- rhombohedral CaLaZr$_{2}$O$_{6}$ in R32: HSE12s+SOC average volume per atom 13.4 Å^3/atom
- triclinic KB$_{3}$S$_{5}$ in P1, +1.2% uniaxial strain along [010]: r2SCAN meta-GGA (remark: without LO-TO splitting) ω$_{max}$(Γ) 964 cm⁻¹
- rhombohedral Sn$_{5}$SSe$_{3}$Te in R3m, -1.5% uniaxial strain along [0001]: HISS average volume per atom 27.9 Å^3/atom
- rhombohedral Ge$_{3}$C in R3m: DFT (PBEsol) elastic stiffness coefficient c$_{13}$ 52.99 GPa, elastic stiffness coefficient c$_{33}$ 224.8 GPa, elastic stiffness coefficient c$_{44}$ 53.30 GPa, Poisson's ratio (Hill) 0.268, Vickers hardness (empirical model) 7.510 GPa, longitudinal wave speed c$_{L}$ in a polycrystal 5.300 km s⁻¹
- orthorhombic ScInZnSe$_{3}$ in Cmcm: DFT (PBEsol) (remark: without LO-TO splitting) ω$_{max}$(Γ) 260 cm⁻¹
- HfMoSi4C6 in Pmm2: DFT (PBEsol) θ$_{D}$ from elastic constants 538.7 K
- Fe3GaAl2 in P4/mmm, -2.4% biaxial strain in the (001) plane: PET-OMat-S (machine-learned potential) strain energy per atom 7.266 meV atom⁻¹, average in-plane stress (tensile positive) -4.082 GPa
- cubic TiRhCuGa in F$\bar{4}$3m: revTPSS average volume per atom 13.6 Å^3/atom
- 3C-SiC, +1% biaxial strain in the (111) plane, other dimensions held: MACE-MPA-0 (machine-learned potential) (remark: without LO-TO splitting) ω$_{max}$(Γ) 735 cm⁻¹ [expt.: unstrained SiC (3C (zinc blende), F-43m): highest zone-centre phonon = 797.5 cm⁻¹ (292 K, FTIR reflectance)]
- orthorhombic BAlAs$_{2}$ in Pmm2, -1.5% biaxial strain in the (001) plane: DFT-LDA strain energy per atom 4.566 meV atom⁻¹, average in-plane stress (tensile positive) -2.822 GPa
- tetragonal Ti$_{5}$TaAu$_{2}$ in P$\bar{4}$m2: HSE06 hybrid DFT calculated band-gap energy 0.00 eV
- tetragonal NaK$_{3}$S$_{2}$ in P$\bar{4}$m2: DFT (PBEsol) (remark: without LO-TO splitting) ω$_{max}$(Γ) 205 cm⁻¹
- ScMg3AlO6 in R3m: HSE06 hybrid DFT calculated band-gap energy 5.44 eV
- orthorhombic Rb$_{2}$CdFCl$_{3}$ in Immm: HSE06 hybrid DFT ΔH$_{f}$ -1.97 eV atom⁻¹
- monoclinic La$_{2}$IBr$_{5}$ in Cm: HSE06+D3(BJ) harmonic average of the effective mass of holes over crystal directions 0.779 mₑ, modulus of rigidity (Hill average) 14.85 GPa, isotropic Young's modulus in the Voigt–Reuss–Hill (VRH) scheme 37.56 GPa, largest normal-mode wavenumber at the simulation cell's Brillouin-zone center 167.9 cm⁻¹, mixing energy relative to LaI$_{3}$ and LaBr$_{3}$ in the Cmcm structure 9.713 meV atom⁻¹, Poisson's ratio (Hill) 0.264
- LuAlTa2O8 in P2/m: PET-OMAD-S (machine-learned potential) lowest optical phonon frequency at Γ (imaginary shown as negative) 25.89 cm⁻¹
- tetragonal TiHfSb in I4/mmm: r2SCAN meta-GGA density 9.299 g cm⁻³, average distance from each atom to its closest neighbor 2.809 Å, unit-cell parameter a 4.086 Å, cell length c 14.90 Å, average distance from the Hf site to its 12 nearest neighbors 3.035 Å
- tetragonal BaMgAg$_{2}$Al in I$\bar{4}$m2: HSE06 hybrid DFT calculated band-gap energy 0.00 eV
- hexagonal PtS$_{2}$ in P6$_{3}$mc, +1.6% biaxial strain in the (0001) plane: r²SCAN+D3(BJ) out-of-plane strain ε$_{⊥}$ for the (0001) orientation -1.939 %
- tetragonal CuInSnS$_{4}$ in I$\bar{4}$: DFT (PBEsol) ΔH$_{f}$ -0.45 eV atom⁻¹
- monoclinic CsRbH$_{2}$S$_{2}$ in Pm, +0.75% biaxial strain in the (100) plane: HSE06 hybrid DFT longest H bond length in the first coordination shell 1.344 Å
- tetragonal Ge$_{3}$Si$_{7}$ in I$\bar{4}$m2: MACE-MPA-0 (machine-learned potential) lowest optical phonon frequency at Γ (imaginary shown as negative) 82.02 cm⁻¹
- rhombohedral LaRhF$_{6}$ in R$\bar{3}$: SevenNet-0 (machine-learned potential) lowest optical phonon frequency at Γ (imaginary shown as negative) 92.72 cm⁻¹
- tetragonal Cs$_{3}$RbN$_{6}$I$_{2}$ in P4: HSE06 hybrid DFT (remark: doubtful) harmonic average of the effective mass of holes over crystal directions 1.493 mₑ
- tetragonal Sc$_{2}$N in I4$_{1}$/amd: MACE-MPA-0 (machine-learned potential) lowest optical phonon frequency at Γ (imaginary shown as negative) 171.4 cm⁻¹
- orthorhombic Li$_{3}$Cu$_{2}$ in Fmmm: BEEF-vdW density of electronic states g(E) within roughly 0.4 eV on either side of the Fermi level 0.360 states/eV per atom
- rhombohedral In$_{7}$As$_{4}$Sb$_{3}$ in R3m: PET-OMat-S+D3(BJ) (machine-learned potential) compression modulus 47 GPa
- monoclinic CsCl$_{2}$ in C2/m: r2SCAN meta-GGA average volume per atom 39.5 Å^3/atom
- Zr6Ga2FeN3 in C2/m: DFT (PBEsol) density of electronic states g(E) within roughly 0.4 eV on either side of the Fermi level 0.494 states/eV per atom, spin polarization ratio near the Fermi energy -1.75 %, modulus of rigidity (Hill average) 74.06 GPa, isotropic Young's modulus in the Voigt–Reuss–Hill (VRH) scheme 190.8 GPa, maximum local spin moment 2.366 μB, Poisson's ratio (Hill) 0.288
- rocksalt GaN, +1% uniaxial strain along [001]: HSE06 hybrid DFT calculated band-gap energy 1.78 eV [expt.: unstrained GaN (hexagonal, P63mc): band gap = 3.45 eV]
- Pd3In in Pm-3m, -0.75% biaxial strain in the (111) plane: HSE06 hybrid DFT (remark: doubtful: the k-mesh, or the interpolation on it, may be too coarse) density of electronic states g(E) within roughly 0.2 eV on either side of the Fermi level 0.489 states/eV per atom
- trigonal Rh$_{2}$In$_{3}$ in P$\bar{3}$m1: HSE06 hybrid DFT calculated band-gap energy 0.00 eV